PET-OMAD-S (machine-learned potential) gives a two-dimensional structure of Ga2SeS (under an in-plane biaxial strain of +4.5%) (remark: without LO-TO splitting) a highest optical phonon frequency at Γ of 306 1/cm.
DFT (PBEsol) gives the gallium aluminum arsenide Ga2AlAs3 in Imm2 (+1% axial strain in the [010] direction) a volume per atom of 23 Å^3/atom.
DFT-LDA gives a two-dimensional structure of TiPt2S2Se4 (uniaxial Δa/a0 = +1%, with a the shortest lattice vector) (remark: doubtful) an IP of 5.9 eV.
DFT (PBE) predicts that Ni in Fm-3m has a volume per atom of 11 Å^3/atom. Experiment gives it a volume of 10.94 Å³/atom (diffraction).
DFT (PBEsol) predicts that Pb2FeN2 in I4/mmm has a total magnetic moment per atom of 0.6 Bohr magnetons per atom.
r2SCAN meta-GGA gives a sheet of Bi3SbSe6 (remark: doubtful) an electron affinity of 4.9 eV.
r2SCAN meta-GGA predicts that PdSn4 in Ccce (-0.5% uniaxial strain along [001]) has an a of 6.474 Å, a b lattice parameter of 11.63 Å, a lattice parameter c of 6.415 Å, a volumetric mass density of 7.994 g/cm^3, an average nearest-neighbor distance ⟨dNN⟩ of 2.804 Å and a shortest Sn–neighbor distance in the first coordination shell of 2.804 Å. As measured, PdSn4 (Ccce) has a = 6.441 Å (298 K, Bond X-ray diffractometry, on the paper's own axes).
SevenNet-0 (machine-learned potential) predicts that high quartz (SiO2) has a volume per atom of 14 Å^3/atom. In the lab, it shows a volume of 13.23 Å³/atom (diffraction).
DFT (PBE) gives a sheet of Sn3GeSSe7 (-1% biaxial strain in its plane) (remark: doubtful) an effective mass of electrons of 0.35 m_e.
DFT (PBE) predicts that Ge3Si in P-4m2 (+0.75% axial strain in the [100] direction) has a lowest optical-branch frequency at the BZ center (negative for an imaginary mode) of 86.25 1/cm.
GFN1-xTB (tight binding) predicts that SiGe in P3m1 (+3% (0001) biaxial strain) (remark: without LO-TO splitting) has a highest optical phonon frequency at Γ of 394 1/cm. Measurements on Si0.5Ge0.5 (diamond-type random alloy, Fd-3m) find a highest zone-centre phonon of 490 cm⁻¹ (film, 300 K, Raman scattering).
rSCAN predicts that the aluminum indium oxide AlIn3O6 in R3 has a calculated minimum direct energy gap of 2.502 eV.
rev-vdW-DF2 gives MgScInC in P-6m2 (remark: doubtful: it includes the strain energy of another functional's geometry) a formation energy of -0.2 eV atom⁻¹.
DFT (PBEsol) gives the sodium gallium oxide NaGaO2 in R-3m a volume per atom of 10 Å^3/atom. In experiments on NaGaO2 (Pna21), the volume is 13.12 Å³/atom (diffraction).
DFT (PBE) predicts that Ag5PS4Cl2 in Amm2 (-0.8% (010) biaxial strain) has an effective mass of electrons of 0.23 m_e.
PET-OMat-S (machine-learned potential) gives the Pt-Bi compound PtBi4 in P4/nbm a VRH shear modulus G of 15.82 GPa, a Hill Young's modulus EH of 43.92 GPa, a second-order elastic constant C11 of 107.3 GPa, a second-order elastic constant C12 of 59.09 GPa, a second-order elastic constant C13 of 48.39 GPa and a second-order elastic constant C33 of 75.91 GPa.